DFT results

Crystal	Symmetry	System	Method	Average volume per atom [A^3/atom]	observed
WSSe	R3m, No. 160	-	rVV10	19.9	-
Mg-Ta-Cu compound MgTaCu4	F-43m, No. 216	+0.75% equibiaxial strain in (001)	DFT-PBEsol	13.6	-
Al6Rh2CuCo2Ru	Pmm2, No. 25	-	DFT-PBEsol	12.5	-
hafnium zirconium titanium oxide HfZrTiO6	P3m1, No. 156	-	DFT-r2SCAN	10.3	-
Ni3CoPd2Pt2Mn4	I4mm, No. 107	-	DFT-PBEsol	12.8	-
C6H9FO4	P2_12_12_1, No. 19	under 2 GPa pressure	HSE06+D3(BJ)	7.9	C6H9FO4 (P212121) at ambient pressure: volume = 8.98 Å³/atom (150 K, diffraction)
tetragonal AGS	-	+1.6% equibiaxial strain in (100)	MACE-MPA-0+D3(BJ) (machine-learned potential)	21.5	unstrained AgGaS2 (I-42d): volume = 21.15 Å³/atom (diffraction)
Mn-Fe-Co-Ni compound Mn6Fe3Co2Ni	Cc, No. 9	-	MACE-MPA-0 (machine-learned potential)	10.7	-